First-principles data

In2Mg3O12Si3 (P21/c, no. 14)
functional: DFT (r2SCAN)
B_0: 117 GPa

AgGaS3Zn (C2221, no. 20)
functional: hybrid DFT (HSE06)
atomic volume: 21.1 Å^3/atom

FeGeNi (F-43m, no. 216)
functional: DFT (r2SCAN)
maximum local magnetic moment: 3.27 μ_B
μ_0M: 1.07 T
spin polarization ratio at the Fermi energy (absolute value): 4 %
energy of the lowest non-ferromagnetic order relative to the ferromagnetic state: 34 meV per magnetic atom

GaGeNi (F-43m, no. 216)
functional: DFT (r2SCAN)
mass per unit volume: 7.51 g cm⁻³
formation energy with respect to competing phases: 30 meV/atom
crystal binding energy relative to isolated atoms: 4.06 eV per atom
total DOS at the Fermi energy: 0.33 per eV per atom

AlB4V (Immm, no. 71)
functional: DFT (r2SCAN)
maximum local magnetic moment: 0.88 μ_B
μ_0M: 0.00 T
spin polarization ratio at the Fermi energy (absolute value): 0.00 %
energy of the lowest non-ferromagnetic order relative to the ferromagnetic state: -40 meV per magnetic atom

C2TaW(20-21) surface (P63/mmc, no. 194)
functional: DFT (r2SCAN)
surface energy σ: 2.77 J/m2

B4Hf2N4Zr5 (R3m, no. 160)
functional: DFT (r2SCAN)
remark: the magnetic order is undecided
maximum local magnetic moment: 0.09 μ_B
μ_0M: 0.04 T
spin polarization ratio at the Fermi energy (absolute value): 22 %

CeIr3Sn2 (P6mm, no. 183)
functional: DFT (r2SCAN)
heat of formation: -0.50 eV per atom

GeO4Ti (Cmmm, no. 65)
functional: DFT (r2SCAN)
heat of formation: -2.52 eV per atom

Cl5La5O13ThW2(010) surface (P-1, no. 2)
functional: r2SCAN+rVV10
surface energy σ: 0.69 J/m2

AsNaNiO4 (R-3, no. 148)
functional: r2SCAN+U+rVV10
atomic volume: 13.2 Å^3/atom

Ba16V7MoF48 (P-1)
functional: r2SCAN+U
heat of formation: -3.72 eV per atom

InGaS3 (Cmc21)
functional: hybrid DFT (HSE06)
theoretical VBM–CBM gap: 2.77 eV
experimental value: InGaS3 (P61): band gap 2.73 eV (imaging spectroscopic ellipsometry)

Cl5Cs6I (P4/mmm, no. 123)
functional: evGW0 from r2SCAN
evGW0 direct band gap: 6.81 eV

Rh2Ge3Te3 (P1)
functional: r2SCAN+rVV10
mass per unit volume: 7.44 g cm⁻³
formation energy with respect to competing phases: 47 meV/atom
crystal binding energy relative to isolated atoms: 4.30 eV per atom

Cu6Ge5O18S (P1, no. 1)
functional: r2SCAN+U
modulus of rigidity: 16 GPa
modulus of elasticity: 43 GPa

Be2MnP2 (Pnnm, no. 58)
functional: DFT (r2SCAN)
maximum local magnetic moment: 3.82 μ_B
μ_0M: 0.00 T
energy of the lowest non-ferromagnetic order relative to the ferromagnetic state: -253 meV per magnetic atom

Al3CaLaS7 (P21, no. 4)
functional: PBEsol ΔSCF, scaled to measurement
estimated lowest 4f→5d absorption energy of Ce³⁺: 3.14 eV

Mg5O15Ta4(001) surface (P1, no. 1)
functional: DFT (r2SCAN)
surface energy σ: 1.01 J/m2

Al3As2GaSb2 (P-4m2, no. 115)
functional: r2SCAN+rVV10
mass per unit volume: 4.40 g cm⁻³
formation energy with respect to competing phases: 32 meV/atom
crystal binding energy relative to isolated atoms: 3.63 eV per atom

Ga6Pt6Sr5 (Im-3m, no. 229)
functional: DFT (r2SCAN)
mass per unit volume: 8.96 g cm⁻³
crystal binding energy relative to isolated atoms: 4.33 eV per atom
total DOS at the Fermi energy: 0.609 per eV per atom

Rb13Ag2P5 (P-3m1)
functional: r2SCAN+rVV10
modulus of rigidity: 8 GPa
modulus of elasticity: 21 GPa

Ni48Ag13Ge17 (P3)
functional: DFT (r2SCAN)
atomic volume: 12.3 Å^3/atom

N2TiZr (R-3m, no. 166)
functional: DFT (r2SCAN)
atomic volume: 11.0 Å^3/atom

O12TiYb4Zr3 (P-1, no. 2)
functional: DFT (r2SCAN)
B_0: 174 GPa

F7Nb3 (I4/mmm, no. 139)
functional: r2SCAN+rVV10
B_0: 40 GPa

CaLa2O12W2Y2(001) surface (C2/m, no. 12)
functional: DFT (r2SCAN)
surface energy σ: 1.20 J/m2

Pd4Sb12Tl(100) surface (Im-3, no. 204)
functional: DFT (r2SCAN)
remark: perhaps lowered by a distortion
surface energy σ: 0.43 J/m2

Dy2Pt2O7 (P21)
functional: DFT (r2SCAN)
modulus of rigidity: 64 GPa
modulus of elasticity: 172 GPa

Sc3NiZn2N (Fd-3m)
functional: DFT (r2SCAN)
modulus of rigidity: 63 GPa
modulus of elasticity: 161 GPa

potassium metasilicate (K2SiO3) (Cmcm, no. 63)
functional: DFT (r2SCAN)
B_0: 52 GPa

high-temperature hexagonal barium monoaluminate
functional: DFT (r2SCAN)
magnetic moment: 0.00 μB per atom